{"compound": "tetragonal RhNiCuAl3", "space_group": "P4mm, no. 99", "method": "PBEsol", "remark": "without LO-TO splitting", "top zone-centre optical mode [cm^-1]": 379}
{"compound": "trigonal SrHfNb2O8", "space_group": "P-3m1, no. 164", "method": "PBEsol", "remark": "without LO-TO splitting", "top zone-centre optical mode [cm^-1]": 941}
{"compound": "CdSc3N", "space_group": "Pm-3m", "method": "PET-OMat-S (machine-learned potential)", "remark": "without LO-TO splitting", "top zone-centre optical mode [cm^-1]": 419}
{"compound": "tetragonal TiS2", "space_group": "P42/mnm, no. 136", "system": "at 6 GPa", "method": "PBEsol", "remark": "without LO-TO splitting", "top zone-centre optical mode [cm^-1]": 438}
{"compound": "hexagonal Zr2N2Te", "space_group": "P63/mmc, no. 194", "method": "PBEsol", "remark": "without LO-TO splitting", "top zone-centre optical mode [cm^-1]": 574}
{"compound": "orthorhombic Fr2ZnTe2", "space_group": "Ibam, no. 72", "method": "PBEsol", "remark": "without LO-TO splitting", "top zone-centre optical mode [cm^-1]": 182}
{"compound": "orthorhombic Zn6S5Se", "space_group": "C222, no. 21", "method": "PBEsol", "remark": "without LO-TO splitting", "top zone-centre optical mode [cm^-1]": 328}
{"compound": "rhombohedral BeCd3TeS3", "space_group": "R3m, no. 160", "system": "on the lattice of BeHg3TeS3", "method": "r²SCAN", "remark": "without LO-TO splitting", "top zone-centre optical mode [cm^-1]": 435}
{"compound": "Heusler MnCo2Sn", "system": "+3% biaxial strain in the (001) plane", "method": "HSE06", "remark": "doubtful; without LO-TO splitting", "top zone-centre optical mode [cm^-1]": 214}
{"compound": "ilmenite-type NiTiO3", "system": "+1.5% uniaxial strain along [1-100]", "method": "rigid-ion Morse (force field)", "remark": "not the ground state; without LO-TO splitting", "top zone-centre optical mode [cm^-1]": 798, "experiment": "unstrained NiTiO3 (R-3): highest zone-centre phonon 705 cm⁻¹ (powder, Raman spectroscopy)"}
{"compound": "cubic ordered Sr0.75Ca0.25O", "space_group": "Pm-3m, no. 221", "system": "-1% uniaxial strain along [001]", "method": "r²SCAN", "remark": "without LO-TO splitting", "top zone-centre optical mode [cm^-1]": 358}
{"compound": "Ga4Te3Se", "space_group": "Pm", "system": "+1.5% shear strain between [100] and [010]", "method": "r²SCAN+D3(BJ)", "remark": "without LO-TO splitting", "top zone-centre optical mode [cm^-1]": 291}
{"compound": "cubic CsRb2P", "space_group": "Fm-3m, no. 225", "system": "on the lattice of CsRb2As", "method": "PBEsol", "remark": "without LO-TO splitting", "top zone-centre optical mode [cm^-1]": 94}
{"compound": "Ti3Mo2Si2C7", "space_group": "R3m", "system": "-1.5% biaxial strain in the (0001) plane", "method": "r²SCAN", "remark": "without LO-TO splitting", "top zone-centre optical mode [cm^-1]": 820}
{"compound": "cubic LiMgHgP", "space_group": "F-43m, no. 216", "method": "PBEsol", "remark": "without LO-TO splitting", "top zone-centre optical mode [cm^-1]": 259}
{"compound": "tetragonal K2MgSiTe4", "space_group": "I-4, no. 82", "method": "r²SCAN", "remark": "without LO-TO splitting", "top zone-centre optical mode [cm^-1]": 355}
{"compound": "trigonal Te", "space_group": "P3121, no. 152", "method": "r²SCAN", "remark": "without LO-TO splitting", "top zone-centre optical mode [cm^-1]": 142, "experiment": "highest zone-centre phonon 142 cm⁻¹ (crystalline tellurium, Raman scattering)"}
{"compound": "tetragonal TaCuGe", "space_group": "P4/nmm, no. 129", "method": "PBEsol", "remark": "without LO-TO splitting", "top zone-centre optical mode [cm^-1]": 273}
{"compound": "orthorhombic AgPtCuAl", "space_group": "Pmmm, no. 47", "method": "HSE06", "remark": "without LO-TO splitting", "top zone-centre optical mode [cm^-1]": 242}
{"compound": "BaCd3Se4", "space_group": "P63/mmc", "method": "MACE-MPA-0 (machine-learned potential)", "remark": "without LO-TO splitting", "top zone-centre optical mode [cm^-1]": 162}
{"compound": "tetragonal NbMoPd", "space_group": "P4/nmm, no. 129", "system": "+2% biaxial strain in the (001) plane, other dimensions held", "method": "CHGNet 0.3.0 (machine-learned potential)", "remark": "without LO-TO splitting", "top zone-centre optical mode [cm^-1]": 128}
{"compound": "tetragonal MoV2N", "space_group": "P4/nmm, no. 129", "method": "HSE06", "remark": "without LO-TO splitting", "top zone-centre optical mode [cm^-1]": 575}
{"compound": "LuNbSi", "space_group": "P4/nmm", "method": "r²SCAN", "remark": "without LO-TO splitting", "top zone-centre optical mode [cm^-1]": 318}
{"compound": "orthorhombic AlInAsBi", "space_group": "Pmm2, no. 25", "method": "r²SCAN", "remark": "without LO-TO splitting", "top zone-centre optical mode [cm^-1]": 313}